Computed values

magnesium metasilicate ilmenite, W_Si, 1 out of 8 | LAK | computed width of the largest electronic gap close to EF 3.206 eV; vs experimental value: undoped MgSiO3 (enstatite, Pbca): band gap = 8.8 eV (300 K, normal-incidence specular reflectance)
Zn3MgS2Te2 [P3m1, #156], neutral V_Te (site 2 of 4), calculated in a cell of 48 atoms | DD-RSH-CAM | computed width of the largest electronic gap close to EF 1.434 eV | computed electronic gap between occupied and empty levels 1.434 eV
ZrSr2GeO6 [Fm-3m, #225], Sn_Ge, 1 out of 4 | r²SCAN | computed width of the largest electronic gap close to EF 4.887 eV | computed electronic gap between occupied and empty levels 4.887 eV
CrCuSrS3 [P21/m, #11], F_S (next to 3 Cr), with 8.33% fluorine | r²SCAN | computed width of the largest electronic gap close to EF 0.269 eV | computed electronic gap between occupied and empty levels 0.149 eV
HfTeH2 [R3m, #160], Sb_Te, 1 out of 16 | r²SCAN+rVV10 | computed width of the largest electronic gap close to EF 0.407 eV | computed electronic gap between occupied and empty levels 0.000 eV
chalcopyrite CuInS2 [I-42d], Tl substituting for In, 6.25% Tl | HSE | computed width of the largest electronic gap close to EF 1.205 eV | computed electronic gap between occupied and empty levels 1.205 eV; vs experimental value: undoped CuInS2 (I-42d): band gap = 1.56 eV (powder, optical transmission)
CdCu2SiS4 [I-42m, #121], Hg_Cd, 1 out of 5 | GGA-PBEsol | computed width of the largest electronic gap close to EF 0.903 eV | computed electronic gap between occupied and empty levels 0.903 eV; vs experimental value: undoped CdCu2SiS4 (orthorhombic, Pmn21): band gap = 2.45 eV
MoY6O12 [R-3, #148] | HSE | computed width of the largest electronic gap close to EF 3.843 eV | computed electronic gap between occupied and empty levels 3.843 eV
2H-cuprous aluminate, Ga_Cu, 1 out of 8 | GGA-PBEsol | computed width of the largest electronic gap close to EF 0.248 eV | computed electronic gap between occupied and empty levels 0.150 eV
InBa3Se4Cl [I4/mcm, #140] | PBEsol+D3 | computed width of the largest electronic gap close to EF 2.387 eV | computed electronic gap between occupied and empty levels 2.387 eV
Gd3SbO7 [Cmcm, #63], N_O (site 1 of 4), 1 out of 28 | HSE (remark: doubtful) | computed width of the largest electronic gap close to EF 2.170 eV | computed electronic gap between occupied and empty levels 2.170 eV | total spin moment ms of the cell 83 μB | maximum site-projected spin moment 6.848 μB
hafnium triselenide, ultrathin sheet | DFT-LDA | computed width of the largest electronic gap close to EF 0.496 eV | computed electronic gap between occupied and empty levels 0.496 eV